Calculated properties

Q: What does GAM give for Cu₂GaAlSeS₃ [No. 1]?
A: The formation energy is -0.42 eV/atom.

Q: What does r2SCAN give for ZrPdSn [No. 194]?
A: The formation energy is -0.71 eV/atom.

Q: What does r2SCAN give for SrPbO₃ [No. 12]?
A: The formation energy is -1.86 eV/atom.
In experiments on SrPbO3 (Pnma), the formation enthalpy is -949.4 kJ/mol (powder, 298.15 K, isoperibol solution calorimetry in 6M HCl).

Q: What does HSE06 give for AuMnSb [No. 129] (remark: not the ground state; doubtful)?
A: The formation energy is -0.03 eV/atom.